Simulation summary

compound	symmetry	case	method	remark	result	expt.
SnGeSi4	#156	-0.75% strain applied along the [1-100] axis	GGA-PBE	-	lattice constant a 4.016 Å; lattice constant c 9.927 Å; density 3.619 g/cm³; mean distance to the nearest neighbour 2.422 Å; shortest distance from Sn to its first shell of neighbours 2.530 Å; longest distance from Sn to its first shell of neighbours 2.622 Å	-
InGaN2	#115	under biaxial strain of -3% in the (001) plane	GFN1-xTB (tight binding)	-	energy relative to the unstrained cell 9.812 meV/atom; mean in-plane stress, positive in tension -3.581 GPa	-
AuIn2	#164	-	LDA	-	lowest optical phonon at the zone centre (negative if imaginary) 69.84 cm⁻¹	-
InGa5Al2Te8	#156	-	r2SCAN+D3(BJ)	-	electron effective mass 0.36 electron masses	-
NaMoS3	#221	at p = 1.5 GPa	LDA	-	density of states within about 0.2 eV of the Fermi level 0.538 states/eV per atom	-
TeO2	P212121	-	GGA-PBEsol	-	energy relative to the P41212 structure 8.90 meV/atom	-
Cd2ZnTe3	#44	+0.75% strain applied along the [001] axis	GGA-PBEsol	-	longest distance from Zn to its first shell of neighbours 2.660 Å; mean transverse strain -0.293 %	-
Pd2AuBi	#225	-	PET-OMAD-S (machine-learned potential)	-	formation energy -0.2 eV per atom	-
NiFe	#221	-	GGA-PBE	-	volume 12 Å³ per atom	NiFe (P4/mmm): volume = 11.49 Å³/atom (diffraction)
Ag3Cu3Sn2	#6	under biaxial strain of +1.6% in the (001) plane	PET-MAD-S 1.6 (machine-learned potential)	-	energy relative to the unstrained cell 1.383 meV/atom; mean in-plane stress, positive in tension 0.943 GPa	-
MoSi2C3	Imm2	-1.5% uniaxial strain along [100]	GGA-PBE	-	density of states within about 0.2 eV of the Fermi level 0.406 states/eV per atom; energy relative to the unstrained cell 2.660 meV/atom; uniaxial stress, positive in tension -4.867 GPa	-
SnGeO4	#31	applied [001]–[100] shear of +3.38%	GGA-PBE	doubtful: the differences between the cells may be largely numerical noise or rounding	hole mass (harmonic mean over directions) 1.551 m_e	-
HfTiO4 (hafnium titanate)	#30	-	PBE0	-	calculated smallest direct gap 5.499 eV	-
AlB3N3Sb	#25	-	PBE+D3(BJ)	-	density 2.565 g/cm³; mean distance to the nearest neighbour 1.551 Å; lattice constant a 2.627 Å; lattice constant b 6.711 Å; lattice constant c 8.196 Å; mean distance from the Sb site to its first shell of neighbours 2.337 Å	-
rock-salt tin arsenide	#225	-	BLYP	-	volume 27 Å³ per atom	-
InGa2N3	#146	under biaxial strain of +2.4% in the (0001) plane	GFN1-xTB (tight binding)	-	volume 15 Å³ per atom	-
19H-silicon carbide	-	under biaxial strain of +0.5% in the (10-10) plane	SevenNet-0 (machine-learned potential)	-	volume 11 Å³ per atom	unstrained SiC (P3m1): volume = 10.34 Å³/atom (diffraction)
LaAlSi	I41md	+2% biaxial strain in the (001) plane	PET-OMat-S (machine-learned potential)	-	volume 24 Å³ per atom	-
zinc-blende SiGe	#216	-	PET-OMat-S (machine-learned potential)	-	energy relative to the R3m structure 5.00 meV/atom	-
Ga3AlO6	Cm	-1% biaxial strain in the (001) plane	HSE06@PBE	-	calculated smallest direct gap 4.645 eV	Al0.5Ga1.5O3 (alloy, monoclinic beta, C2/m): band gap = 5.15 eV (film, XPS energy loss onset)
SbVSe4	-	2D form, uniaxial strain of +0.8% in the sheet plane, transverse to the shortest primitive vector	HSEsol	-	calculated band gap 0.0 eV	-
face-centered cubic copper	-	-	GGA-PBEsol	-	volume 11 Å³ per atom	volume = 11.60 Å³/atom (diffraction)
Cu3Sb2	#224	-	r²SCAN	-	density of states within about 0.2 eV of the Fermi level 0.576 states/eV per atom	-
Ru (ruthenium)	#225	-	RPBE	-	volume 14 Å³ per atom	Ru (P63/mmc): volume = 13.57 Å³/atom (diffraction)
Mg2ZrSnO6	#225	-	rigid-ion Morse (force field)	-	volume 13 Å³ per atom	-
YPdSb	#216	constrained to the YNiSb lattice	GW (G0W0@PBE)	-	calculated band gap 0.6 eV	-
BaSrZrPbO6	#47	constrained to the BaSrZrTiO6 lattice	rVV10+U	-	electron effective mass 0.33 electron masses	-
NiVTe4	P21/m	-	GGA-PBEsol	-	volume 24 Å³ per atom	-
ZrSnO4	#115	-	GGA-PBEsol	-	calculated smallest direct gap 1.965 eV	-
Pb2SeTe	#123	-0.75% strain applied along the [110] axis	BLYP	-	calculated band gap 0.3 eV	unstrained PbSe0.5Te0.5 (alloy, Fm-3m): band gap = 0.3 eV (300 K, optical gap)
Cs3BrI2	#12	under biaxial strain of +2% in the (010) plane	GGA-PBEsol	-	longest distance from Br to its first shell of neighbours 3.934 Å; strain normal to the (010) plane -1.444 %	-
LaAlH6	#166	-	GGA-PBEsol	without LO-TO splitting	highest zone-center phonon 1623 cm⁻¹	-